A bismuth-for-tin substitution in Au5Sn (R32, No. 155) (substitution level 1/4) was studied in PET-OMat-S (machine-learned potential), where its energy of substitution equals 0.50 eV. A (11-20)-oriented surface of Ge3C (R3m, No. 160) (7.3 Å thick film) was studied in r²SCAN (remark: doubtful: it includes the strain energy of another functional's geometry), where its surface energy γ equals 0.78 J/m^2. A (010) surface slab of WMoSi4 (t_film ≈ 8 Å, surface ∥ parent {001}_tet) was studied in GGA-PBEsol, where its lattice constant a equals 4.524 Å, its unit-cell edge length b equals 4.526 Å, its nearest-neighbor distance averaged over all atoms equals 2.524 Å and its thickness t measured between outermost atomic centres equals 6.306 Å. Within GGA-PBE, the (10-10) surface of GaAl (R-3m) (8.4 Å film) is found to have a work function Φ of 4.04 eV. Within MACE-MPA-0 (machine-learned potential), a zirconium-for-yttrium substitution in tetragonal YC2 (I4/mmm, No. 139) (substitution level 1/8) is found to have an energy of substitution of 0.54 eV. Within r²SCAN+D3(BJ), a sheet of YCl3 (C2/m) (2 layers) (remark: doubtful) is found to have an electron effective mass of 1.41 m_0. Within PET-OMat-S (machine-learned potential), the (001) surface of Hf2NbN3 (Immm) (9.5 Å film) is found to have a surface energy γ of 2.26 J/m^2. Within GGA-PBEsol, the (010) surface of orthorhombic NiGe (Pnma) (5.2 Å film) (remark: doubtful: it includes the strain energy of another functional's geometry) is found to have a surface energy γ of 1.61 J/m^2. Within GGA-PBE, an atomically thin sheet of GeBiSbTe2Se2 is found to have an electron affinity (EA) of 4.66 eV. MgSn2Br6 (P-31m, No. 162) was studied in MACE-MPA-0 (machine-learned potential), where its elastic constant C44 equals 12.24 GPa, its ν_VRH equals 0.366, its longitudinal sound velocity v_l (polycrystalline) equals 3.073 km/s, its transverse wave speed c_T in a polycrystalline solid equals 1.414 km/s and its Θ_D (elastic) equals 148.1 K. Within EAM (force field), Co2AgCu (Cm, No. 8) is found to have a volume of 13.1 A^3/atom. A (11-20)-oriented surface of Cs2FI (R-3m, No. 166) (4.8 Å thick film) was studied in HSE06@PBE, where its calculated smallest valence-to-conduction band gap at the same k-point equals 4.472 eV. A sulfur-for-oxygen substitution (next to 6 Mg) in Mg3ZnO4 (Pm-3m, No. 221) (substitution level 1/16) was studied in GGA-PBE, where its lattice constant a equals 4.348 Å, its average nearest-neighbor distance at the 6-coordinate dopant site equals 2.335 Å and its atomic volume change ΔΩ/Ω_0 equals 5.223 %. Within GGA-PBEsol, Bi substituting for Si in PbSiGe2 (P-4m2) (1 in 8) is found to have a lattice constant a of 4.210 Å, a cell length c of 6.023 Å, an average nearest-neighbor distance at the 4-coordinate dopant site of 2.785 Å and an atomic volume change ΔΩ/Ω_0 of 3.190 %. Within GGA-PBE, a (11-20)-oriented surface of hexagonal WN (P-6m2, No. 187) (10.0 Å thick film) is found to have a surface energy γ of 1.66 J/m^2. A (10-11)-oriented surface of trigonal Te (9.5 Å thick film) was studied in GGA-PBEsol, where its work function Φ equals 4.52 eV. As measured, Te (P3121) has a work function of 4.95 eV. Within GLLB-SC, GaP is found to have a calculated E_g of 2.52 eV. Experimentally, it has a band gap of 2.25 eV (zincblende, indirect). Within GGA-PBEsol, a neutral vacant carbon site in Zr2RuC (P63/mmc, No. 194) (32-atom supercell, referenced to the pure elements) is found to have a formation enthalpy of 1.90 eV. TiNbRh5Cu2Al5 (P4mm) was studied in optB88-vdW, where its calculated E_g equals 0.00 eV. Within SevenNet-l3i5 (machine-learned potential), InGaTeSe (P2/m, No. 10) is found to have a modulus of rigidity (Hill average) of 16.98 GPa, an E_Hill of 43.54 GPa, a highest zone-center phonon frequency of the computed cell of 137.5 cm^-1, a ν_VRH of 0.282, a longitudinal sound velocity v_l (polycrystalline) of 3.053 km/s and a transverse wave speed c_T in a polycrystalline solid of 1.682 km/s. Within GGA-PBE, a (100)-oriented surface of VCoSi (Pnma, No. 62) (6.0 Å thick film) is found to have a work function Φ of 4.78 eV. Within r²SCAN, C15 HfZn2 (Fd-3m) is found to have a lattice constant a of 7.278 Å. As measured, it has a = 7.32 Å (experimental value quoted from Drašner and Blažina). A neutral vacant lanthanum site in LaCrAsS (P4/nmm, No. 129) (32 atoms per supercell) was studied in GGA-PBE, where its average DOS within approximately ±0.4 eV of the Fermi level equals 0.419 states/eV per atom, its M_tot per cell equals 0.001 μB and its maximum local spin moment equals 3.498 μB. A (11-20)-oriented surface of AlBN2 (P3m1, No. 156) (10.0 Å thick film) was studied in PET-MAD-S 1.6+D3(BJ) (machine-learned potential), where its surface energy γ equals 1.23 J/m^2.